Computed values

- SnScMg₂ in P4/mmm: PET-OMAD-S (machine-learned potential) bulk modulus 54 GPa
- ordered Rb₀.₅Li₀.₅Cl in Cmcm: B3PW91 calculated smallest direct gap 6.899 eV
- TiNbSi2 in Immm: MACE-MPA-0 (machine-learned potential) bulk modulus 166 GPa
- potassium hexafluoroplumbate in P-3m1: SevenNet-0 (machine-learned potential) volume 17.2 Å³/atom
- PtRuCuAl3 in Pmm2: hybrid DFT (HSE06) formation energy -0.27 eV/atom
- WGe in P213, -3% uniaxial strain along [111]: DFT-PBEsol calculated band gap 0.00 eV
- Al₂InN₃ in P-3m1, ε = +3% along [1-100], all other strain components zero: rMS-RPBEl energy relative to the unstrained cell 11.07 meV/atom, uniaxial stress, positive in tension 12.10 GPa
- AlMn₂Si in Immm: DFT (r2SCAN) density of states within about 0.4 eV of the Fermi level 0.423 states/eV per atom, spin polarisation near the Fermi level -32.78 %, largest spin moment on one atom 2.529 μB
- rhombohedral potassium iodate in R3m: rSCAN volume 17.5 Å³/atom; vs expt.: KIO3 (P1): volume 17.76 Å³/atom (diffraction)
- LuO2 in P-1: PET-MAD-S 1.6 (machine-learned potential) lowest optical phonon at the zone centre (negative if imaginary) -27.70 cm⁻¹
- InFrTe₂ in P6₃/mmc: DFT (LDA) mean electron effective mass 0.27 m_e
- β-cristobalite SiO2 in I-42d, +3% uniaxial strain along [100]: HSE06+BSE binding energy of the lowest direct exciton 1.324 eV, refractive index at 589 nm with excitons 1.508; vs expt.: unstrained SiO2 (cristobalite): refractive index 1.487 (at 589 nm); unstrained SiO2 (α-quartz, P3121): exciton binding energy 0.6 eV (single crystal, approximate, absorption edge minus first exciton peak)